First-principles data

1. La6IrO12 in R-3: DFT-HSE06 (remark: doubtful: the run may have ended in a false, metastable or unconverged electronic or spin state) largest atomic spin magnetic moment 0.619 μB, median of the optical transition energies 6.485 eV
2. ZrTiTa2Nb4Ge4 in Pmm2: DFT-r2SCAN volume per atom 17.4 Å^3/atom
3. alpha-cobalt metal in P63/mmc, -0.8% uniaxial strain along [1-100]: TM DOS within ~0.2 eV of EF 0.839 states/eV per atom, spin polarisation near the Fermi level -65.89 %, largest atomic spin magnetic moment 1.627 μB, strain energy Es 0.605 meV per atom, stress along the uniaxial loading direction (positive for tension) -2.362 GPa [experiment: unstrained Co (P63/mmc): ordered moment = 1.71 μB (powder, for Co)]
4. RhCu7 in Fm-3m, +2% biaxial strain in the (001) plane, other dimensions held: DFT (LDA) DOS within ~0.2 eV of EF 0.458 states/eV per atom, strain energy Es 11.18 meV per atom, mean biaxial stress (tension positive) 7.582 GPa
5. WTiS2Se2 in P-6m2, -2.4% biaxial strain in the (0001) plane: GFN1-xTB (tight binding) (remark: doubtful: it relaxed to a cell whose proportions differ from the given one's by over 8%) DOS within ~0.2 eV of EF 0.827 states/eV per atom, strain energy Es 12.88 meV per atom, mean biaxial stress (tension positive) -5.004 GPa
6. FeNi2Co9N3 in P-3m1: DFT-r2SCAN volume per atom 10.2 Å^3/atom
7. Pd2Pt4Ge3 in Amm2, -1% uniaxial strain along [010]: DFT-r2SCAN computed electronic band gap 0.00 eV
8. Ti3VMo4Pd4 in Pmm2: DFT-r2SCAN DOS within ~0.4 eV of EF 0.641 states/eV per atom, energy relative to the ordered I4mm structure -0.238 meV per atom